First-principles data

When orthorhombic Bi2S2ICl (Pmm2) is calculated with the RPA on parting layers (on PBEsol's orbitals, with r²SCAN+D4's spacing and relaxation), the RPA exfoliation energy is 12.3 meV Å⁻². We ran r2SCAN meta-GGA on Co4Ga3Ge (P4/mmm) (remark: the magnetic order is undecided) and found that its net magnetic moment μ is 0.2 μB per atom. We ran r²SCAN+rVV10 on monoclinic BaSrGdNbO6 (P21) and found that its crystallographic density Dx is 6.44 g/cm^3, its energy relative to competing phases is 10 meV per atom and its atomisation energy per atom is 6.63 eV per atom. We ran RPBE on a (101)-oriented surface of orthorhombic V2Pt3 (Immm) (slab: large) and found that its RPBE adsorption energy of H is -0.45 eV, its RPBE adsorption energy of S is -2.159 eV and its ΔE_H* − ΔE_S* (RPBE) is 1.71 eV. When monoclinic Zn3Sb2O8 (C2/c) is calculated with r2SCAN meta-GGA, the B0 is 133 GPa. When orthorhombic Ca2HfO4 (Pbam) is calculated with an estimate of Ce³⁺'s light (r²SCAN+U ΔSCF and a learned potential's force constants, scaled to measurement), the predicted energy of the 5d–4f luminescence of Ce³⁺ is 2.56 eV. When tetragonal CdZnSe2 (P-4m2) is calculated with r²SCAN+rVV10, the elongation of the equilibrium crystal shape is 1, the flatness of the Wulff polyhedron is 1.02, the percentage area of the main crystallographic form in the equilibrium habit is 67 %, the average surface energy γ_avg of the Wulff particle is 0.502 J m⁻², the formation energy E_f of 5 nm NPs is -0.659 eV per atom and the equilibrium crystal shape (ECS) sphericity Ψ is 0.91. When a (0001)-oriented surface of rhombohedral Ge3As2Se6 (R-3m) is calculated with band alignment in G0W0 (on r²SCAN's bands) (remark: the crystal distorts in a learned potential), the E_vac − E_VBM at the G0W0 level is 5.20 eV and the depth of the G0W0 conduction band minimum below the vacuum level at the most stable surface is 4.68 eV. When orthorhombic V4CrRu (Cmmm) is calculated with r2SCAN meta-GGA, the crystallographic density Dx is 7.68 g/cm^3, the energy relative to competing phases is 18 meV per atom, the atomisation energy per atom is 4.98 eV per atom and the DOS at the Fermi level is 0.44 per eV per atom. We ran derived from r²SCAN, and from the RPA on the lowest face (on RPBE's orbitals, with r²SCAN's relaxation) on tetragonal HfNi2 (I4/mmm) and found that its product of shear modulus and interatomic spacing divided by the surface energy in the random phase approximation is 4.02. When La4YN5 (I4/m) is calculated with r2SCAN meta-GGA, the crystallographic density Dx is 6.65 g/cm^3, the energy relative to competing phases is 41 meV per atom and the atomisation energy per atom is 5.95 eV per atom. We ran r2SCAN meta-GGA on Y7Ru2Te2 (Imm2) and found that its crystallographic density Dx is 6.04 g/cm^3, its energy relative to competing phases is 2 meV per atom, its atomisation energy per atom is 4.96 eV per atom and its DOS at the Fermi level is 0.52 per eV per atom.